| Compound | Symmetry | experimental value | Functional | Remark | Result |
|---|---|---|---|---|---|
| CsPd2F5 | Imma, #74 | - | DFT-PBE | - | site magnetic moment (max.) 1.20 Bohr magnetons; magnetization 0.00 T; energy change from FM to the most stable non-FM ordering -36 meV per magnetic atom |
| LiMn2VO6 | R3, #146 | - | r2SCAN+rVV10 | the magnetic order is undecided | site magnetic moment (max.) 3.65 Bohr magnetons; magnetization 0.25 T; energy change from FM to the most stable non-FM ordering -20 meV per magnetic atom |
| Li2SrOs2O7 | I4/mmm | - | DFT (r2SCAN) | - | site magnetic moment (max.) 1.03 Bohr magnetons; magnetization 0.00 T |
| Mn2Ir4AlSb | P4/mmm, #123 | - | DFT (r2SCAN) | - | site magnetic moment (max.) 3.96 Bohr magnetons; magnetization 0.00 T; absolute DOS spin polarization at E_F 0.0 %; energy change from FM to the most stable non-FM ordering -48.7 meV per magnetic atom |
| CuFeO(AsO4) | C2/c, #15 | - | DFT (r2SCAN) | - | site magnetic moment (max.) 3.89 Bohr magnetons; magnetization 0.00 T; energy change from FM to the most stable non-FM ordering -72.7 meV per magnetic atom |
| Zr2TiTe2 | I4/mmm, #139 | - | r2SCAN+D4 | - | site magnetic moment (max.) 1.31 Bohr magnetons; magnetization 0.00 T; absolute DOS spin polarization at E_F 0.0 %; energy change from FM to the most stable non-FM ordering -154 meV per magnetic atom |
| NaLaTc2O6 | Pmn21 | - | r2SCAN+rVV10 | - | site magnetic moment (max.) 1.47 Bohr magnetons; magnetization 0.00 T; energy change from FM to the most stable non-FM ordering -309 meV per magnetic atom |
| MnThSe3 | Cmcm, #63 | - | r2SCAN+rVV10 | - | site magnetic moment (max.) 4.29 Bohr magnetons; magnetization 0.00 T; energy change from FM to the most stable non-FM ordering -33 meV per magnetic atom |
| Mn2NbSn | Fm-3m | - | DFT (r2SCAN) | - | site magnetic moment (max.) 3.50 Bohr magnetons; magnetization 0.96 T; absolute DOS spin polarization at E_F 34 %; energy change from FM to the most stable non-FM ordering 116.2 meV per magnetic atom |
| K2NiPdF6 | Fm-3m, #225 | - | DFT-PBE | - | site magnetic moment (max.) 1.39 Bohr magnetons; magnetization 0.00 T |
| RbMnCrSe2 | I-4m2, #119 | - | hybrid DFT (HSE06) | - | site magnetic moment (max.) 4.26 Bohr magnetons; magnetization 0.00 T |
| GdRh3H4 | Pm-3n, #223 | - | DFT (r2SCAN) | - | site magnetic moment (max.) 6.88 Bohr magnetons; magnetization 1.06 T; absolute DOS spin polarization at E_F 11 %; energy change from FM to the most stable non-FM ordering 1 meV per magnetic atom |
| LiMnCrCl6 | R3, #146 | - | DFT-PBE | - | site magnetic moment (max.) 4.32 Bohr magnetons; magnetization 0.12 T; energy change from FM to the most stable non-FM ordering -26 meV per magnetic atom |
| Co10AsO16 | P2/m, #10 | - | r2SCAN+U | - | site magnetic moment (max.) 2.50 Bohr magnetons; absolute DOS spin polarization at E_F 100 % |
| LiNiPO4 | Imma, #74 | LiNiPO4 (olivine, Pnma): ordered moment = 2.2 μB (for Ni) | r2SCAN+U | - | site magnetic moment (max.) 1.71 Bohr magnetons; magnetization 0.00 T; energy change from FM to the most stable non-FM ordering -10 meV per magnetic atom |
| Mn2ZrN4 | Fd-3m | - | DFT (r2SCAN) | - | site magnetic moment (max.) 2.70 Bohr magnetons; magnetization 0.92 T; energy change from FM to the most stable non-FM ordering 3.4 meV per magnetic atom |
| NpRu2Al | Fm-3m, #225 | - | DFT (r2SCAN) | - | site magnetic moment (max.) 3.04 Bohr magnetons; magnetization 0.50 T; absolute DOS spin polarization at E_F 26 %; energy change from FM to the most stable non-FM ordering 185 meV per magnetic atom |
| CuNiO2 | C2/m, #12 | - | DFT (r2SCAN) | - | site magnetic moment (max.) 1.66 Bohr magnetons; magnetization 0.90 T |
| MgTi2CrPt4 | I4/mmm, #139 | - | DFT (r2SCAN) | - | site magnetic moment (max.) 3.12 Bohr magnetons; magnetization 0.21 T; absolute DOS spin polarization at E_F 57 %; energy change from FM to the most stable non-FM ordering 94 meV per magnetic atom |
| Hg3VS2F6 | C2/m, #12 | - | r2SCAN+rVV10 | the magnetic order is undecided | site magnetic moment (max.) 0.77 Bohr magnetons; magnetization 0.05 T; energy change from FM to the most stable non-FM ordering 0.0 meV per magnetic atom |
| Ba2CuOsO6 | I4/mmm, #139 | - | DFT (r2SCAN) | - | site magnetic moment (max.) 0.78 Bohr magnetons; magnetization 0.22 T; absolute DOS spin polarization at E_F 70 %; energy change from FM to the most stable non-FM ordering 6 meV per magnetic atom |
| Rb2NiFeO4 | Pc | - | r2SCAN+U | - | site magnetic moment (max.) 3.62 Bohr magnetons; magnetization 0.17 T; energy change from FM to the most stable non-FM ordering -340 meV per magnetic atom |
| SrPu2O6 | P3112, #151 | - | DFT (r2SCAN) | - | site magnetic moment (max.) 2.93 Bohr magnetons; magnetization 0.59 T; energy change from FM to the most stable non-FM ordering 20 meV per magnetic atom |
| Mn2IrAu2 | I4/mmm, #139 | - | DFT (r2SCAN) | - | site magnetic moment (max.) 3.89 Bohr magnetons; magnetization 0.00 T; absolute DOS spin polarization at E_F 0.0 %; energy change from FM to the most stable non-FM ordering -144 meV per magnetic atom |
| CsMn4AsTe3 | C2/m, #12 | - | r2SCAN+rVV10 | - | site magnetic moment (max.) 4.19 Bohr magnetons; magnetization 0.00 T; energy change from FM to the most stable non-FM ordering -374.4 meV per magnetic atom |
| SrCaMnAlO5 | Cm, #8 | - | r2SCAN+U+rVV10 | - | site magnetic moment (max.) 3.24 Bohr magnetons |
| K2VBr4F2 | I4/mmm, #139 | - | r2SCAN+U+rVV10 | - | site magnetic moment (max.) 0.74 Bohr magnetons; magnetization 0.00 T; energy change from FM to the most stable non-FM ordering -1 meV per magnetic atom |
| YUSe5 | P42mc | - | DFT (r2SCAN) | - | site magnetic moment (max.) 1.92 Bohr magnetons; magnetization 0.13 T; absolute DOS spin polarization at E_F 47 %; energy change from FM to the most stable non-FM ordering 58 meV per magnetic atom |
| YbCrO3 orthochromite | - | ordered moment = 2.8 μB (for Cr, 4.2 K) | DFT (r2SCAN) | - | site magnetic moment (max.) 2.24 Bohr magnetons; magnetization 0.00 T; energy change from FM to the most stable non-FM ordering -39 meV per magnetic atom |
| Co2Fe3Cl14 | P1, #1 | - | r2SCAN+rVV10 | the magnetic order is undecided | site magnetic moment (max.) 3.93 Bohr magnetons; magnetization 0.00 T; energy change from FM to the most stable non-FM ordering -28 meV per magnetic atom |
| double perovskite La2NiRuO6 | - | - | DFT (r2SCAN) | - | site magnetic moment (max.) 1.57 Bohr magnetons |
| Mn2CrO6 | Cm, #8 | - | r2SCAN+U | - | site magnetic moment (max.) 2.61 Bohr magnetons; magnetization 0.00 T; energy change from FM to the most stable non-FM ordering -12 meV per magnetic atom |